tetragonal tungsten (W) in I4/mmm, tetragonal was studied in DFT-r2SCAN, where its volume equals 16 Å³/atom. Measurements on W (Im-3m) find a volume of 15.85 Å³/atom (diffraction).

Within DFT-PBEsol, monoclinic Na₅NpO₆ in C2/m, monoclinic (+0.75% biaxial strain in the (100) plane) is found to have a volume of 13 Å³/atom. In the lab, unstrained Na5NpO6 (C2/m) shows a volume of 13.07 Å³/atom (298 K, diffraction).

trigonal Al₃NAs₂ in P3̄m1, trigonal was studied in DFT-r2SCAN, where its formation energy equals -0.2 eV/atom.

Within DFT-PBEsol, hexagonal Mg₄Pt₂GaGe in P6̄m2, hexagonal is found to have a formation energy of -0.6 eV/atom.

Within MACE-MPA-0 (machine-learned potential), PbB2SnO6 in R-3 is found to have a lowest optical phonon at the zone centre (negative if imaginary) of 78.50 cm⁻¹.

Within LAK, TaFe6Cd in P4/mmm (on the lattice of TaFe6Ga) is found to have a density of states within about 0.2 eV of the Fermi level of 0.471 states/eV per atom, a spin polarisation near the Fermi level of -65.97 % and a largest spin moment on one atom of 2.522 μB.

Ga4N3P in Amm2 was studied in GFN1-xTB (tight binding), where its bulk modulus equals 82 GPa.

Within MACE-MPA-0 (machine-learned potential), tetragonal Y₄Co₃Pt in P4/mmm, tetragonal is found to have a volume of 20 Å³/atom.

Within DFT-PBEsol, Ta2MoOs in Fm-3m (+3% biaxial strain in the (111) plane) is found to have a volume of 17 Å³/atom.

Within r2SCANh, trigonal In₂Al₂STe₃ in P3m1, trigonal (+2% biaxial strain in the (0001) plane, other dimensions held) is found to have a calculated band gap of 1.1 eV.

NaLaTi2O6 in P4/mmm (+1.6% uniaxial strain along [110], other dimensions held) was studied in HSEsol, where its calculated band gap equals 3.3 eV.

orthorhombic CaFeIrGe₂ in F222, orthorhombic (I-4m2 order) was studied in EV93, where its calculated band gap equals 0.0 eV.

Within DFT (LDA), TiSnZrS6 in P-31c (on the lattice of TiSnPtS6) is found to have a calculated smallest direct gap of 0.572 eV.

Within DFT-PBEsol, rhombohedral ZnInPTe in R3m, rhombohedral (on the lattice of ZnInPSe) is found to have a shear modulus (Hill average) of 24.81 GPa, a Young's modulus (Hill average) of 68.19 GPa, an elastic constant C11 of 135.3 GPa, an elastic constant C12 of 73.63 GPa and an elastic constant C13 of 64.34 GPa.

orthorhombic indium monosulfide (InS) in Pnnm, orthorhombic (+1.5% shear strain between [010] and [001]) was studied in GLLB-SC, where its hole mass (harmonic mean over directions) equals 0.608 m_e.

Within DFT-PBEsol, cubic Zr₆CuSn in Pm3̄, cubic is found to have a lowest optical phonon at the zone centre (negative if imaginary) of 105.9 cm⁻¹.

Within AK13, rhombohedral ScAl₃N₄ in R3m, rhombohedral (-2.25% biaxial strain in the (11-20) plane) (remark: doubtful) is found to have an electron effective mass of 1.71 m_e.

orthorhombic InSn₂Sb₃ in Cmcm, orthorhombic was studied in DFT-HSE06, where its calculated band gap equals 0.0 eV.

tetragonal MgY₂Cu₂ in P4/mbm, tetragonal was studied in PET-OMat-S (machine-learned potential), where its volume equals 22 Å³/atom. Experiment gives it a volume of 21.76 Å³/atom (diffraction).

trigonal Pd₃Nb₂S₈ in P3̄m1, trigonal was studied in rVV10, where its electron effective mass equals 1.53 m_e.

triclinic C₃H₅NSe₂ in P1̄, triclinic was studied in HSE06+BSE, where its binding energy of the lowest direct exciton equals 1.611 eV and its energy of the lowest bright exciton equals 2.702 eV.

orthorhombic MgMnO₃ in Cmcm, orthorhombic was studied in vdW-DF2 (remark: not the ground state), where its largest spin moment on one atom equals 2.467 μB, its magnetocrystalline anisotropy (positive for an easy axis) equals 0.001 meV/atom, its magnetocrystalline anisotropy per volume (positive for an easy axis) equals 0.010 MJ/m³ and its orbital moment of the most magnetic element equals -0.022 μB. When MgMnO3 (R-3) is measured, the ordered moment is 2.527 μB (for Mn, 3 K, powder neutron diffraction).

monoclinic Mg₃SnPb₂As₃Sb₃ in Cm, monoclinic was studied in DFT-r2SCAN, where its bulk modulus equals 39 GPa.

tetragonal Mn₂Hf₂CSi₂ in I4/mmm, tetragonal was studied in DFT-PBEsol, where its density of states within about 0.2 eV of the Fermi level equals 0.620 states/eV per atom, its spin polarisation near the Fermi level equals -19.28 %, its shear modulus (Hill average) equals 119.4 GPa, its Young's modulus (Hill average) equals 298.7 GPa, its elastic constant C11 equals 395.0 GPa and its elastic constant C12 equals 143.5 GPa.